compound	space group	case	experimental value	theory	remark	result
Na2BeGeSb2	P3m1, No. 156	-	-	PET-OMAD-S (machine-learned potential)	without LO-TO splitting	maximum zone-center phonon frequency (no LO-TO splitting) 549 cm-1
CrAu3	P6_3/mmc, No. 194	spins 90° spiral	-	DFT (PBEsol)	-	density of states within about 0.4 eV of the Fermi energy 0.475 states/eV per atom; maximum local spin moment 3.567 Bohr magnetons; energy relative to the ferromagnetically initialized state -86.98 meV per Cr atom
WRu2Pt	Amm2, No. 38	-2% biaxial strain in the (001) plane	-	HSE06 hybrid DFT	-	theoretical energy band gap 0.0 eV
Y3FeIn5	P-62m, No. 189	-	-	DFT (PBEsol)	not the ground state	density of states within about 0.2 eV of the Fermi energy 0.825 states/eV per atom; spin polarization near the Fermi level -59.30 %; Hill-averaged shear modulus GH 41.86 GPa; polycrystalline Young's modulus (Hill) 105.8 GPa; elastic constant C11 123.3 GPa; elastic constant C12 43.12 GPa
W18O49	P2/m	-	volume = 13.13 Å³/atom (diffraction)	HSE06 hybrid DFT	-	atomic volume 13 Å^3/atom
CaCoNiPb2	P4_2/mmc, No. 131	-	-	vdW-DF-C09	-	magnetic moment 0.2 Bohr magnetons per atom
ZrSiO4	I4_1/amd, No. 141	+2% biaxial strain in the (110) plane	unstrained ZrSiO4 (I41/amd): band gap = 7.1 eV (estimate from synchrotron-excited luminescence spectra)	HSEsol	-	theoretical energy band gap 6.3 eV
LuVO3 perovskite	-	at 10 GPa	LuVO3 (Pnma): a = 5.561 Å (quoted experimental value, on the paper's own axes)	r2SCAN meta-GGA	-	lattice parameter a 5.589 Å; length of lattice vector b 7.361 Å; cell length c 5.094 Å; D_calc 8.682 g/cm3; mean nearest-neighbour distance 1.998 Å; shortest Lu–neighbor distance in the first coordination shell 2.156 Å
Be5Fe	F-43m, No. 216	spins alternating (001) planes	Be5Fe (phase not stated): density = 3.289 g/cm³ (X-ray density)	DFT (PBEsol)	-	D_calc 3.453 g/cm3; mean nearest-neighbour distance 2.150 Å
SrCaS2O8	R-3, No. 148	-	-	DFT (PBEsol)	-	harmonic average of the effective mass of holes over crystal directions 2.732 m0
FePtAl	P6_3/mmc, No. 194	-	-	DFT (PBEsol)	-	atomic volume 14 Å^3/atom
Zr4Ir4Si3Ge	Pm, No. 6	-3% uniaxial strain along [100]	-	r2SCAN+SOC	-	density of states within about 0.4 eV of the Fermi energy 0.516 states/eV per atom
MgCr5S8	F-43m, No. 216	-	-	MACE-MPA-0 (machine-learned potential)	-	atomic volume 19 Å^3/atom
C18Br6	Fdd2, No. 43	-	-	SevenNet-l3i5+D3(BJ) (machine-learned potential)	without LO-TO splitting	maximum zone-center phonon frequency (no LO-TO splitting) 2100 cm-1
CsRbLa2O4	P-6m2	-	-	rMGGAC	-	strong-absorption onset (α = 10 μm⁻¹) 4.831 eV; reflectance at 589 nm 10.38 %; index of refraction n for 589 nm light 1.950; k (589 nm) 0.000; index of refraction n for 193 nm light 2.319; k (193 nm) 0.735
GeBi2Te4	I-4m2	-	GeBi2Te4 (alloy, R-3m): band gap = 0.18 eV (10 K, photon-energy-dependent ARPES)	DFT-LDA	-	theoretical energy band gap 0.0 eV